Calculated properties

| Crystal | Space group | System | Theory | Remark | Magnetization M [μ_B/atom] | lab value |
|---|---|---|---|---|---|---|
| RbVO3 | Pbcm | - | PBE+U | - | 0.00 | - |
| tetragonal Fe2PtNi5 | P4/mmm, no. 123 | +0.5% axial strain in the [001] direction | PBE | - | 1.19 | - |
| orthorhombic HfMnZn | Ama2, no. 40 | - | r²SCAN | - | 0.88 | - |
| orthorhombic chromium diantimonide (CrSb2) | Pnnm, no. 58 | - | LDA | not the ground state | 0.67 | CrSb2 (I4/mcm): saturation moment per atom = 0.4 μB (saturation moment) |
| Co2Ni3Cu3 | P4mm | +2% biaxial strain in the (110) plane | SCAN | - | 0.71 | - |
| trigonal Mn3S2Te | P3m1, no. 156 | in the Cd3S2Te lattice | PBE | - | 2.49 | - |
| Cu6FeGeS8 | F-43m | at 10 GPa | PBEsol | - | 0.08 | - |
| RbFeO2 | Pna21 | - | r²SCAN | - | 0.00 | - |
| orthorhombic Eu3Sb2As2 | Fdd2, no. 43 | - | PBE+U | - | 3.00 | - |
| trigonal Rb2Co2Si2O7 | P-31m, no. 162 | - | PBE+U | - | 0.46 | - |
| Mn2Cu3 | I4/mmm | - | PBEsol | - | 1.47 | - |
| monoclinic Cr3As2Sb | Pm, no. 6 | - | PBE | - | 1.25 | - |
| V2TaNbO8 | C222 | -1.5% biaxial strain in the (001) plane | PBE | - | 0.32 | - |
| Ti2CoSi | F-43m | +2% biaxial strain in the (001) plane, other dimensions held | r²SCAN | - | 0.75 | - |
| orthorhombic Fe5Ni3 | Cmmm, no. 65 | (100)-plane biaxial strain: +2.4% | LDA | doubtful | 1.08 | unstrained Fe0.625Ni0.375 (alloy): saturation moment per atom = 1.914 μB (2 K, mean moment, mainly fcc) |
| orthorhombic FeCoPd | Imm2, no. 44 | - | PBE | - | 1.59 | - |